Calculated properties

rutile ruthenium dioxide, (110)-plane biaxial strain: +1.5%
functional: MS1
V/N: 10.8 Å³/atom
measured: unstrained RuO2 (P42/mnm): volume 10.46 Å³/atom (diffraction)

Ta4C3Si in Pmm2, orthorhombic
functional: MS-PBEl
V/N: 12.9 Å³/atom

LaBaS2F in P4/nmm, tetragonal
functional: PBEsol+D3(BJ)
V/N: 24.5 Å³/atom

L12 TiPd3 in Pm-3m
functional: LDA
V/N: 14.1 Å³/atom
measured: volume 13.94 Å³/atom (diffraction)

Mo2RhIr in Pmmm
functional: PBEsol
V/N: 14.4 Å³/atom

Cu4La in I4/mmm, tetragonal
functional: HSE06
V/N: 17.4 Å³/atom
measured: Cu4La (I-4m2): volume 16.92 Å³/atom (diffraction)

magnesium silicon phosphide (MgSiP2) in Pna2_1, orthorhombic
functional: r²SCAN
V/N: 21.0 Å³/atom
measured: MgSiP2 (I-42d): volume 20.65 Å³/atom (diffraction)

TiCu2Zn in F-43m
functional: PBEsol
V/N: 12.9 Å³/atom

AlCoTi in I4mm, tetragonal, -0.5% [001] uniaxial strain
functional: HISS
V/N: 13.1 Å³/atom

V3S2 in I4/mmm, tetragonal
functional: r²SCAN+rVV10
V/N: 14.6 Å³/atom

Ag2HgSnTe4 in I-42m
functional: vdW-DF2
V/N: 38.7 Å³/atom

TaBa2RbO5 in Immm, orthorhombic
functional: r²SCAN
V/N: 17.8 Å³/atom